At the LDA level, a neutral Cr vacancy (V_Cr) in Cr3Hf2W (R-3m, No. 166) (relative to the pure elements, supercell of 24 atoms) (remark: doubtful: it includes the strain energy of another functional's geometry) shows a defect formation energy of 3.7 eV.
At the r2SCAN level, a neutral P vacancy (V_P) (next to 1 Au, 1 P and 2 Pd) in AuP8Pd3 (R-3, No. 148) (24 atoms/cell) shows an average outward displacement of the defect's nearest neighbors of -0.064 Å and a maximum host-atom displacement Δr_max of 0.313 Å.
According to HSE12s, Sc8As3SeS4 (R-3m) has a DOS within ~0.4 eV of EF of 0.340 states/eV per atom.
According to LDA, C2Hf2SiZr2 (Cmcm, No. 63) has a DOS within ~0.4 eV of EF of 0.471 states/eV per atom.
At the r2SCAN+D3(BJ) level, a sheet of NbSe2Cl2 (P-1) (1 layer) shows a cleaving energy of 0.3 J m-2.
At the PBEsol level, CoInNiSb (P2_1, No. 4) shows a θD from elastic constants of 188.8 K.
According to LDA, substitutional Mn on the Cu site (Mn_Cu) in AlCu2Se4Tl (I-42m, No. 121) (1 out of 8) (remark: doubtful: the moment doesn't fit the electron count, so bands are partly filled on this k-mesh) has a cell spin magnetic moment of 4.594 μ_B and a highest spin moment of any atom of 4.418 μ_B.
At the rev-vdW-DF2 level, the (100) surface of Pd7InGe2 (I4/mmm) (8.0 Å film) shows a work function φ of 4.7 eV.
At the HSE06 level, Pb substituting for P (4-fold site) in Sr2Zn2P3 (P-1) (1 in 12) shows a calculated largest eigenvalue gap in the neighborhood of the Fermi level of 0.450 eV and a calculated E_LUMO − E_HOMO of 0.000 eV.
At the HSEsol level, substitutional Bi on the Sb site (Bi_Sb) in CuLa2S5Sb (Ima2, No. 46) (1 out of 4) shows a calculated largest eigenvalue gap in the neighborhood of the Fermi level of 2.268 eV and a calculated E_LUMO − E_HOMO of 2.268 eV. In the lab, undoped CuLa2S5Sb (Ima2) shows a band gap of 2.06 eV.
At the PBEsol level, Pb substituting for Ag in Pd5AgSi (P4/mmm) (1 in 4) shows a ΔE_sub of -1.1 eV.
At the r2SCAN level, the (100) CoIr2 surface (C2/m, No. 12) (film thickness 14.0 Å) shows a DOS within ~0.2 eV of EF of 1.010 states/eV per atom, a spin polarisation of the electronic states near the Fermi level of -12.70 % and a highest spin moment of any atom of 2.130 μ_B.
According to PET-OMat-S (machine-learned potential), the (001) GeHfMo surface (Pnma, No. 62) (film thickness 12.4 Å) has an E_surf of 2.1 J m-2.
At the HSE06 level, a neutral Te vacancy (V_Te) (next to 2 Ba and 4 Sr) in ordered Ba0.5Sr0.5Te (P4/mmm, No. 123) (32 atoms/cell) shows a calculated largest eigenvalue gap in the neighborhood of the Fermi level of 1.817 eV, a cell spin magnetic moment of 0.000 μ_B and a highest spin moment of any atom of 0.000 μ_B.
According to PBEsol, substitutional Te on the Bi site (Te_Bi) in Bi2Cs2HgRb2 (R-3m, No. 166) (1 out of 8) has a ΔE_sub of -0.7 eV.
According to SevenNet-0 (machine-learned potential), AgCuF6 (R-3, No. 148) has a bulk modulus B of 20 GPa.
According to BEEF-vdW, substitutional Rh on the Nb site (Rh_Nb) in L12 NbRu3 (1 out of 8) has a DOS within ~0.4 eV of EF of 1.074 states/eV per atom.
According to r2SCAN, a neutral Ca vacancy (V_Ca) in Ca2In8Rh (P4/mmm, No. 123) (33 atoms/cell) has an average outward displacement of the defect's nearest neighbors of -0.098 Å and a maximum host-atom displacement Δr_max of 0.141 Å.
At the r2SCAN level, AgHfS4Sc (Imma, No. 74) shows a me* of 0.35 mₑ.
According to PBEsol, a (111) film of CmPd3 (about 7 Å thick, with Pb for the outermost Cm) has an average distance from each atom to its closest neighbor of 2.822 Å, an out-of-plane distance between the outermost atoms of 4.687 Å and a distance from a substituted site to the nearest host atom in the film of 2.877 Å.
According to HSEsol, the (0001) surface of Co3PtNi3 (P63/m) (6.1 Å film) has a DOS within ~0.2 eV of EF of 0.192 states/eV per atom, a spin polarisation of the electronic states near the Fermi level of 13.94 % and a highest spin moment of any atom of 2.327 μ_B.
At the vdW-DF2 level, a neutral Sn-on-S antisite (next to 3 Pt) in Sn4PtS2Se8 (P3m1) (45-atom cell, from the pure elements) (remark: doubtful: it includes the strain energy of another functional's geometry) shows a defect formation energy of 1.3 eV.
According to SevenNet-0 (machine-learned potential), Cu2Pd3 (P4/mmm, No. 123) has a mean atomic volume of 14 Å^3/atom.
According to PET-OMat-S (machine-learned potential), substitutional Au on the Ag site (Au_Ag) (next to 2 Ag, 4 Cu, 2 In and 3 Sn) in Ag3Cu2InSn2 (Pm, No. 6) (1 out of 12) has a ΔE_sub of -0.3 eV.